First-principles data

Q: What does DFT (r2SCAN) give for Mg2YbAs2 (P-3m1)?
A: The formation energy from the elements is -1.12 eV/atom.

Q: What does r2SCAN+rVV10 give for PbPF7 (P-1)?
A: The volume per atom is 12.1 Å³ per atom.

Q: What does r2SCAN+rVV10 give for Rb3LaSb2 (Ibam)?
A: The net magnetization is 0.00 Bohr magnetons per atom.

Task: estimate the DFT (r2SCAN) result for half-Heusler MnNiSb (F-43m).
Answer: volume per atom 17.0 Å³ per atom
Measurements on it find a volume of 17.29 Å³/atom (diffraction).

Q: What does DFT (r2SCAN) give for Cr2Mn2MgSe6 (R-3)?
A: The volume per atom is 20.3 Å³ per atom.

Task: estimate the G₀W₀@HSE06 result for LiZrIrSn (F-43m) (start: HSE06).
Answer: smallest direct quasiparticle gap from G0W0 on top of HSE06 2.53 eV and E_g^dir − E_g (HSE06+G0W0) 0.48 eV

Task: estimate the hybrid DFT (HSE06) result for LiCsSO4 (P31c).
Answer: calculated band gap 7.25 eV

Task: estimate the DFT (r2SCAN) result for Be2Ir2Hf (I4/mmm).
Answer: net magnetization 0.00 Bohr magnetons per atom